DFT results

Calculations on NbMo5 (Cmmm) (+1% biaxial strain in the (001) plane) with PET-MAD-S 1.6 (machine-learned potential) yield an average volume per atom of 16.3 Å^3/atom. Calculations on ordered Hf0.5Zr0.25Ti0.25O2 (C222) (+1.5% biaxial strain in the (001) plane) with r2SCAN meta-GGA (remark: doubtful) yield a mh* (harmonic average over directions) of 2.399 m_0. With DFT (PBEsol), we obtain for Be4La2YScO10 (P1) (-2% uniaxial strain along [001]) an average volume per atom of 10.5 Å^3/atom. Calculations on RuNi3Si8 (Cmmm) (+0.5% biaxial strain in the (001) plane) with DFT (PBEsol) yield a d_max from Ru to its first coordination shell of 2.403 Å and a strain along the (001) plane normal of -0.465 %. Calculations on SiO2 (P6222) (+1.5% uniaxial strain along [1-100]) with DFT-LDA yield a computed direct gap Eg,dir of 5.702 eV. In the lab, unstrained SiO2 (P42/mnm) shows an optical gap of 8.75 eV (single crystal, 290 K, optical absorption threshold). With PBE+U, we obtain for FeWO3F2 (Cmcm) an average volume per atom of 13.8 Å^3/atom. Calculations on Mg10TlCd (C2) with r2SCAN meta-GGA yield a mass density of 3.493 g cm⁻³, an average nearest-neighbor distance of 3.110 Å, a cell length a of 10.79 Å, a b lattice parameter of 5.464 Å, a unit-cell edge length c of 9.508 Å and a lattice angle β of the conventional cell of 108.2 °. With r2SCAN meta-GGA, we obtain for 211 MAX phase Zr2AlC a N(E) within ~0.2 eV of EF of 0.314 states/eV per atom. With PET-OMat-S (machine-learned potential), we obtain for MgNiO2 (C2/m) (remark: without LO-TO splitting) an ω_max(Γ) of 574 cm⁻¹. With DFT (PBEsol), we obtain for Pb2FeTaO6 (P4/mmm) (+2.4% biaxial strain in the (001) plane) (remark: not the ground state) an average volume per atom of 12.7 Å^3/atom. Calculations on Au3Ag3Sn2 (Amm2) (-3.6% biaxial strain in the (001) plane, other dimensions held) with DFT (PBE) yield an average nearest-neighbor distance of 2.871 Å, a minimum first-shell coordination distance d_min of Au of 2.881 Å and a d_max from Au to its first coordination shell of 3.013 Å. Calculations on a two-dimensional structure of SnSSe (+1.2% uniaxial strain along a shortest lattice vector) with DFT (PBEsol) yield a mh* (harmonic average over directions) of 0.355 m_0, an energy difference ΔE with respect to the unstrained lattice of 1.086 meV per atom and a uniaxial stress as force per unit width (positive for tension) of 0.739 N/m. With DFT (PBEsol), we obtain for RuCoPtNi (Pmm2) (remark: doubtful) a net spin moment of 0.30 Bohr magnetons per atom. With SevenNet-l3i5+D3(BJ) (machine-learned potential), we obtain for Sr4Bi2O (I4/mmm) an average volume per atom of 31.1 Å^3/atom. With DFT (PBEsol), we obtain for ordered Ba0.5Sr0.5TiO3 (Amm2) (+3% biaxial strain in the (001) plane, other dimensions held) an energy difference ΔE with respect to the unstrained lattice of 24.24 meV per atom and a mean biaxial stress (tension positive) of 10.05 GPa. With SCAN, we obtain for RuNi2Ge (Fm-3m) an enthalpy of formation of 0.10 eV per atom. With PET-OMat-S (machine-learned potential), we obtain for Ag9InSn2 (P-6m2) (+1.2% biaxial strain in the (11-20) plane) an energy difference ΔE with respect to the unstrained lattice of 1.321 meV per atom and a mean biaxial stress (tension positive) of 0.939 GPa. Calculations on ordered In0.5Al0.5Sb (R3m) with HSE06@PBE yield a computed band-gap energy of 1.06 eV. Calculations on Rb2CaH4 (I4/mmm) (-3% biaxial strain in the (110) plane) with DFT (PBEsol) (remark: without LO-TO splitting) yield an ω_max(Γ) of 1210 cm⁻¹. With DFT (PBEsol), we obtain for YNi4B (P6/mmm) (+3.6% biaxial strain in the (10-10) plane) a computed band-gap energy of 0.00 eV. In the lab, unstrained YNi4B (P6/mmm) shows a band gap of 0 eV (a metal, no gap). Calculations on AsI3 (R-3) (-1% uniaxial strain along [1-100]) with r²SCAN+D3(BJ) yield an average volume per atom of 38.3 Å^3/atom. As measured, unstrained AsI3 (R-3) has a volume of 40.19 Å³/atom (diffraction). Calculations on bcc Ta with DFT (PBEsol) yield a N(E) within ~0.2 eV of EF of 1.301 states/eV per atom and an average Fermi velocity of 6.161 10⁵ m/s. With r2SCAN meta-GGA, we obtain for theta-CuGa2 an average volume per atom of 15.3 Å^3/atom. Experiment gives CuGa2 (P4/mmm) a volume of 15.59 Å³/atom (diffraction). With PBE+D3(BJ), we obtain for ordered Cd0.25Hg0.75Br2 (P-42m) (-2% biaxial strain in the (001) plane) a strain along the (001) plane normal of 3.124 %.